Simulation summary

| compound | symmetry | case | theory | remark | result | measured |
|---|---|---|---|---|---|---|
| Ta2TiC3 | Immm | (001) surface, 14.1 Å film | MACE-MPA-0 (machine-learned potential) | - | surface energy σ 3.18 J/m² | - |
| Mn2Fe2Co10NiPd | I4/mmm | - | PBEsol | - | density 9.463 g/cm³; avg. NN distance r_NN 2.442 Å; lattice parameter a 4.970 Å; c-axis length 13.86 Å; average distance between Ni and its 12 nearest neighbours 2.483 Å; average distance between Pd and its 12 nearest neighbours 2.518 Å | - |
| monoclinic aluminium niobate | - | - | PBE | - | lattice parameter a 12.25 Å; unit-cell parameter b 3.790 Å; c-axis length 6.535 Å; density 4.228 g/cm³; avg. NN distance r_NN 1.874 Å; β (conventional cell) 107.8 ° | a = 12.156, b = 3.735, c = 6.489 Å (X-ray powder diffraction, on the paper's own axes) |
| Mo6InAs | Pm-3, cubic | - | PBEsol | - | lattice parameter a 4.983 Å | - |
| Au2In3Sn | R3m | (11-20) surface, 9.3 Å film | PET-OMAD-S (machine-learned potential) | - | surface energy σ 0.64 J/m² | - |
| MgZn2Te3 | Pmm2, orthorhombic | - | HSE06@PBE | - | calculated largest E_g near the Fermi energy 2.138 eV; calculated occupied-unoccupied gap 2.138 eV | - |
| silicon disulfide | P2_1/c, monoclinic | - | HSE06@PBE | - | calculated VBM–CBM gap 3.94 eV | - |
| stibnite antimony(III) sulfide | Pnma, orthorhombic | isolated sheet, 3 layers | PBE+D3(BJ) | - | ionisation energy 5.36 eV | - |
| TiGeSi2C2Sn2 | P3m1, trigonal | - | SevenNet-l3i5 (machine-learned potential) | doubtful: the cell and its end members may not have kept one structure | mixing energy relative to GeSiCSn and TiSiCSn in the P3m1 structure 7.961 meV per atom | - |
| ordered Ga0.5Al0.5Sb | P-4m2, tetragonal | Bi substituting for Sb, 1 in 16 | PBE0 | - | calculated largest E_g near the Fermi energy 1.983 eV; calculated occupied-unoccupied gap 1.983 eV | - |
| B1 niobium(IV) carbide | - | (001) facet, 6.7 Å film | SevenNet-l3i5 (machine-learned potential) | - | surface energy σ 1.75 J/m² | NbC (Fm-3m): mean surface energy = 2.35 J/m² |
| LuRu2Si2 | I4/mmm | neutral Ru-on-Lu antisite, 25-atom cell, from the pure elements | PBEsol | doubtful: it includes the strain energy of another functional's geometry | energy of formation 4.49 eV | - |
| ordered Sc0.25In0.25Ga0.5N | Pm, monoclinic | - | PBE | - | ΔE_f -0.55 eV atom⁻¹ | - |
| ordered Al0.5Ga1.5O3 | R3, rhombohedral | - | MACE-MPA-0 (machine-learned potential) | - | V/N 10.2 Å^3/atom | - |
| ordered Sn0.5Ge0.5Si2N4 | Pm, monoclinic | neutral Ge-on-Si antisite (site 3 of 4), 28-atom cell | PBEsol | - | average outward movement of the atoms coordinating the defect site 0.081 Å; largest atomic shift in the host crystal 0.106 Å | - |
| ordered Ge0.5Si0.5O2 | Pmn2_1, orthorhombic | (100) facet, 4.2 Å film | PBE | - | conduction band minimum below the vacuum level 6.62 eV | - |
| PdNiSi2 | Pmc2_1, orthorhombic | neutral Pd-on-Ni antisite, 32-atom cell | PBE | - | average outward movement of the atoms coordinating the defect site 0.063 Å; largest atomic shift in the host crystal 0.112 Å | - |
| ordered CaMg0.5Cd0.5F4 | Pmm2, orthorhombic | - | PET-MAD-S 1.6+D3(BJ) (machine-learned potential) | - | maximum zone-centre vibrational frequency of the computational cell 435.3 cm⁻¹ | - |
| orthorhombic barium titanium oxide | - | neutral O monovacancy (next to 1 Ti), 30-atom cell | PBE | doubtful: the moment doesn't fit the electron count, so bands are partly filled on this k-mesh | total spin magnetic moment of the cell 1.231 Bohr magnetons; largest atomic spin magnetic moment 0.117 Bohr magnetons | - |
| divanadium hydride | I4_1/amd, tetragonal | - | LAK | - | mean density of states in a window of roughly ±0.4 eV centred on E_F 0.643 states/eV per atom | - |
| titanium(IV) sulfide | - | Al substituting for Ti in a sheet, 25% Al | PBEsol | doubtful | mean density of states in a window of roughly ±0.4 eV centred on E_F 0.240 states/eV per atom | - |
| AlB2-type niobium diboride | - | Ti substituting for Nb, under +1.2% of biaxial strain in the (0001) plane, 1 in 8 | PBEsol | - | lattice parameter a 3.133 Å; c-axis length 3.237 Å; ⟨d_NN⟩ (dopant site, 12-fold coordination) 2.408 Å; relative change in volume per atom -0.624 % | - |
| zirconium mononitride | P6_3/mmc, hexagonal | neutral N monovacancy, 36-atom cell, Zr-rich | MACE-MPA-0 (machine-learned potential) | - | energy of formation -0.40 eV | - |
| Sb2SeTe2 | C2/m, monoclinic | - | PET-MAD-S 1.6+D3(BJ) (machine-learned potential) | without LO-TO splitting | maximum zone-center phonon frequency (no LO-TO splitting) 191 cm⁻¹ | Sb2SeTe2 (rhombohedral tetradymite-type, R-3m): highest zone-centre phonon = 168 cm⁻¹ (300 K, polarised micro-Raman) |